[r2SCAN+D3(BJ)-ATM] TiSi₂O₆ (C2), Ag incorporated on the Ti sublattice (Ag_Ti), substitution level 1/4: calculated widest gap near the Fermi level = 2.750 eV, calculated gap between filled and empty levels = 0.038 eV
[PBE] ordered Mg₀.₁₂₅Zn₀.₈₇₅O (Pm), neutral O monovacancy (V_O) (site 3 of 8), 32-atom supercell: calculated widest gap near the Fermi level = 1.230 eV, calculated gap between filled and empty levels = 1.230 eV
[PBE] zinc telluride (ZnTe), Al incorporated on the Zn sublattice (Al_Zn), x_Al = 12.5%: calculated widest gap near the Fermi level = 0.899 eV, calculated gap between filled and empty levels = 0.000 eV; vs experimental value: undoped ZnTe (zincblende, F-43m): band gap = 2.3 eV
[PBE0] CdMg3SeTe3 (Pmm2), neutral Mg vacancy (next to 4 Te), 32-atom cell: calculated widest gap near the Fermi level = 1.758 eV, calculated gap between filled and empty levels = 0.843 eV, largest spin moment on one atom = 0.321 μB
[r²SCAN] Al₂Ga₂InSb₅ (Cm): calculated widest gap near the Fermi level = 0.260 eV, calculated gap between filled and empty levels = 0.260 eV
[AM05] Ba2TiO4 (I4/mmm): calculated widest gap near the Fermi level = 1.796 eV, calculated gap between filled and empty levels = 1.796 eV
[PBE0] ordered W₀.₅Mo₀.₅Se₂ (P6̄m2), neutral W-on-Mo antisite (W_Mo), 24-atom supercell: calculated widest gap near the Fermi level = 2.039 eV, calculated gap between filled and empty levels = 2.039 eV; vs experimental value: W0.5Mo0.5Se2 (monolayer, P63/mmc): optical gap = 1.57 eV (monolayer, 300 K, photoluminescence)
[LDA] cubic silver oxide (Pn3̄m), F incorporated on the O sublattice (F_O), x_F = 25%: calculated widest gap near the Fermi level = 0.431 eV, calculated gap between filled and empty levels = 0.000 eV; vs experimental value: undoped Ag2O (Pn-3m): band gap = 1.4 eV (direct, approximate)